Calculated properties

[PET-OMat-S (machine-learned potential)] Au4Al5Zn3 (P-42m, no. 111): bulk elastic modulus = 87 GPa
[DFT (PBEsol)] AgCl (P63mc, no. 186): minimum optical phonon frequency ω_min at the Γ point (imaginary modes negative) = 15.36 cm^-1
[DFT-LDA] CdHg2Te3 (C222, no. 21): average volume per atom = 33 Å³ per atom
[PET-OMat-S (machine-learned potential)] TiVO4 (I-4m2, no. 119) (remark: without LO-TO splitting): maximum zone-center phonon frequency (no LO-TO splitting) = 594 cm^-1
[SevenNet-0 (machine-learned potential)] Zr2Au (I4/mmm): average volume per atom = 21 Å³ per atom [experimental value: volume 20.52 Å³/atom (diffraction)]
[DFT-LDA] InGaS2 (P63mc, no. 186): bulk elastic modulus = 41 GPa
[r2SCAN+D4] Mg2Cu5 (I4/mmm, no. 139): electronic density of states near the Fermi level (within about 0.2 eV) = 0.309 states/eV per atom
[DFT-LDA] Zr3C (P6322): formation energy from the elements = -0.4 eV per atom
[DFT (PBE)] Sn2SbVO6 (Amm2) (remark: without LO-TO splitting): maximum zone-center phonon frequency (no LO-TO splitting) = 812 cm^-1
[DFT (PBE)] In2GaAlS6 (R3, no. 146), at 4 GPa: lattice constant a = 6.321 Å, c-axis length = 16.82 Å, theoretical density = 4.439 g/cm³, ⟨dNN⟩ = 2.409 Å, shortest Ga nearest-neighbour distance = 2.388 Å, longest Ga–X distance (X = first-shell neighbor) = 2.579 Å
[MACE-MPA-0 (machine-learned potential)] Co5AgCu2 (Pm, no. 6): minimum optical phonon frequency ω_min at the Γ point (imaginary modes negative) = 77.50 cm^-1
[DFT (PBE)] Sr2HfTiO6 (I4/m, no. 87): minimum optical phonon frequency ω_min at the Γ point (imaginary modes negative) = -35.89 cm^-1